DFT results

Calculations on InSbSe2Te (space group R3m) with PBE+D3(BJ) yield a lowest zone-center optical phonon frequency (negative if imaginary) of 45.83 cm^-1.
With PBE+D3(BJ), we obtain for CdI2-type PtSe2 ([1-100] axis strained uniaxially by -2.4%) (remark: without LO-TO splitting) an ω_max(Γ) of 220 cm^-1.
With r2SCAN meta-GGA, we obtain for TiNbSi4 (space group Pmma) (-1.5% biaxial strain parallel to (001)) an electronic DOS in a window of about ±0.4 eV centered on the Fermi energy of 0.325 states/eV per atom, an elastic strain energy of 8.437 meV/atom and an average in-plane stress (σxx + σyy)/2 (tensile > 0) of -6.131 GPa.
With EAM (force field), we obtain for Ni3Fe (space group R-3m) (-3.6% uniaxial strain along [0001], other dimensions held) an elastic strain energy of 15.54 meV/atom and a uniaxial stress σ (positive in tension) of -12.99 GPa.
Calculations on a sheet of MoSe2 (ΔL/L0 = +2.4% along the in-plane direction orthogonal to a shortest lattice vector, other dimensions clamped) with PET-OMat-S (machine-learned potential) yield an elastic strain energy of 5.215 meV/atom and a uniaxial membrane stress (negative in compression) of 2.187 N/m.
With DFT (PBEsol), we obtain for Sr3Hf2SnO9 (space group P-3m1) (+1.6% biaxial strain in the (0001) plane, other dimensions held) an average distance from each atom to its closest neighbor of 2.230 angstrom, a distance from hafnium to the closest atom in its first coordination shell of 2.062 angstrom and a distance from hafnium to the furthest atom in its first coordination sphere of 2.066 angstrom.
With DFT (PBEsol), we obtain for TaNbC2 (space group Fd-3m) a mass density of 11.27 g/cm³, an average distance from each atom to its closest neighbor of 2.217 angstrom and a unit cell dimension a of 8.888 angstrom.
Calculations on Cs2LiLuCl6 (space group R-3m) with r2SCAN meta-GGA yield a directional harmonic mean hole mass ⟨1/mh*⟩⁻¹ of 1.907 m_e.
With DFT (PBE), we obtain for MnCu (space group R-3m) (remark: doubtful) an electronic DOS in a window of about ±0.2 eV centered on the Fermi energy of 1.177 states/eV per atom and an avg. Fermi velocity vF of 3.358 10⁵ m/s.
Calculations on InAlSb2 (space group P3m1) ([11-20] axis strained uniaxially by -0.75%) with PET-MAD-S 1.6 (machine-learned potential) yield a lowest zone-center optical phonon frequency (negative if imaginary) of 40.48 cm^-1.
Calculations on NaBiS2 (space group R-3m) with GW (G0W0 from PBE) yield a computed band-gap energy of 2.2 eV. As measured, NaBiS2 (alloy, Fm-3m) has a band gap of 1.4 eV (nanostructure, optical absorption).
With revTPSS, we obtain for Zr5C2N3 (space group I4/mmm) (remark: doubtful: it includes the strain energy of another functional's geometry) an E_form of -1.6 eV/atom.
Calculations on a sheet of NbSSe with DFT (PBE) yield an electronic DOS in a window of about ±0.2 eV centered on the Fermi energy of 0.931 states/eV per atom and an in-plane ⟨Y2D⟩ of 83.01 N/m.
With DFT (PBE), we obtain for CdHgSTe (space group Pmm2) (+0.5% biaxial strain parallel to (001)) a unit cell dimension a of 4.487 angstrom, a b-axis length of 4.498 angstrom, a unit-cell parameter c of 12.40 angstrom, a mass density of 6.271 g/cm³, an average distance from each atom to its closest neighbor of 2.704 angstrom and a distance from sulfur to the closest atom in its first coordination shell of 2.605 angstrom.
With MACE-MPA-0 (machine-learned potential), we obtain for rock-salt AgCl (space group Fm-3m) (+1.6% biaxial strain in the (111) plane) a volume of 22 Å³ per atom. Experimentally, unstrained AgCl (Fm-3m) has a volume of 21.33 Å³/atom (diffraction).
With DFT (PBE), we obtain for PdNi3Ge2Si2 (space group Pm) (+1.5% biaxial strain in (010), no Poisson relaxation) an electronic DOS in a window of about ±0.2 eV centered on the Fermi energy of 0.320 states/eV per atom, an elastic strain energy of 5.850 meV/atom and an average in-plane stress (σxx + σyy)/2 (tensile > 0) of 4.231 GPa.